HfTiN2 (P4/mmm) | r2SCAN+rVV10 | magnetic moment: 0.00 μB per atom
ZnScGaO4 (R3m) | HSE06 | volume: 11.3 Å³/atom
Sn3Ca (Pm-3m, No. 221) | r2SCAN+rVV10 | volume: 26.2 Å³/atom [experiment: volume = 26.49 Å³/atom (diffraction)]
CuSbS2 (Pnma) | HSE06 | theoretical electronic band gap: 1.65 eV [experiment: band gap = 1.5 eV]
BaNd2NiO5 (Immm) | r2SCAN+U (remark: 4f moments left out) | magnetic moment: 0.00 μB per atom
Th3ScN (Pm-3m), (100) surface | r2SCAN | γ_surf: 1.17 J m⁻²
Pd5Sr2Li5 (Pmmm, No. 47), interstitial Si | r2SCAN (remark: with one Li atom pushed out of its site) | change in cell volume induced by one extra silicon atom: 7.3 Å^3
Li2TcF6 (P42/mnm), (001) surface | r2SCAN+rVV10 (remark: edges about 1.5 eV deeper on a face of like energy) | E_vac − E_VBM (semilocal DFT): 6.52 eV | E_vac − E_CBM (semilocal DFT): 3.80 eV
Ca5Si2N6 (C2/c, No. 15) | HSE06 | theoretical Eg (direct): 3.55 eV
Pt6ScSb(113) slab (P4/mmm, No. 123) | r2SCAN+rVV10 | WF: 4.94 eV
W3Nb5 (Cmmm, No. 65) | r2SCAN | density ρ: 12.36 g/cm3 | signed distance to the hull of all other phases (positive above): 20 meV per atom | cohesive energy: 7.02 eV/atom | electronic DOS g(EF): 0.90 per eV per atom
AlSiS (R-3m) | r2SCAN+D4 | volume: 21.4 Å³/atom
MnSc2S4 (Fd-3m) | r2SCAN | compression modulus: 76 GPa
SnPt7Na16H16F64 (C2/m, No. 12) | HSE06 | theoretical band gap in the presence of spin-orbit coupling: 4.59 eV
Co7Mn2Er3(11-26) slab (R-3m, No. 166) | r2SCAN | WF: 3.63 eV
Pd3NiCaO8 (R-3m, No. 166) | r2SCAN | compression modulus: 86 GPa
Zn2Pt3Sr (P6/mmm, No. 191), neutral Pt vacancy | r2SCAN with the RPA's correction | RPA-corrected E_f(V_Pt): 1.88 eV
Ga3Pt9B4 (P-62c, No. 190) | r2SCAN | magnetic moment: 0.00 μB per atom
CdCu2GeTe2S2 (C2, No. 5) | derived from HSE06, and from the study of doping limits (r2SCAN+rVV10, against HSE06's band edges) | Fermi energy range ΔEF between the two doping limits: 0.64 eV
Zr2TiN (Immm), dilute Cr solute | PBEsol | Cr solution energy E_sol: 1.12 eV | heat of solution of chromium at its solubility limit: 1.22 eV | Cr impurity relaxation volume Ω_rel: -4.6 Å^3
Rh8Sr3B6 (Fmmm, No. 69) | r2SCAN | magnetic moment: 0.00 μB per atom
Y4CN(101) slab (Imma, No. 74) | the study of adsorption in HSE06+D4 (starting from r2SCAN's structures) | adsorption energy of hydrogen from HSE06 with the D4 dispersion correction: -1.48 eV
Co2FeB (Pnma, No. 62), single gallium impurity atom | r2SCAN | Ga solution energy E_sol: 0.21 eV | heat of solution of gallium at its solubility limit: 0.83 eV | Ga impurity relaxation volume Ω_rel: 1.5 Å^3
AlPt7Ca2As3 (I-4m2, No. 119) | r2SCAN | compression modulus: 146 GPa
Rb2CuTaS4 (Fddd) | QSGW | minimum direct band gap (QSGW): 4.71 eV
scheelite-type YVO4 (I41/a) | B3LYP | theoretical electronic band gap: 4.72 eV [experiment: YVO4 (I41/amd): band gap = 3.8 eV]
Al5La9Se21 (R3, No. 146) | PBEsol, at the ground state's structure | estimated energy separation from the Ce³⁺ 5d state to the conduction band minimum: 0.25 eV
TiHfCN (R3m, No. 160) | r2SCAN | volume: 11.0 Å³/atom
MgGdCsS3 (Cmcm, No. 63) | r2SCAN | maximum local magnetic moment: 6.97 Bohr magnetons | net magnetization: 0.00 T | FM stabilisation energy against the most favourable competing order: -3 meV per magnetic atom
Ga31SbO48 (P1, No. 1) | r2SCANh | enthalpy of formation: -1.98 eV/atom
InAsSe (Cmcm), (170) surface | r2SCAN+rVV10 | WF: 5.41 eV
Ni2Mn3O8 (C2/m), interstitial O | r2SCAN+U | O binding energy (one added atom): -2.04 eV | change in cell volume induced by one extra oxygen atom: 9.2 Å^3 | change in total magnetization of the cell upon insertion of one O atom: 0.00 Bohr magnetons | magnitude of the volume change on inserting one O atom: 9.23 Å^3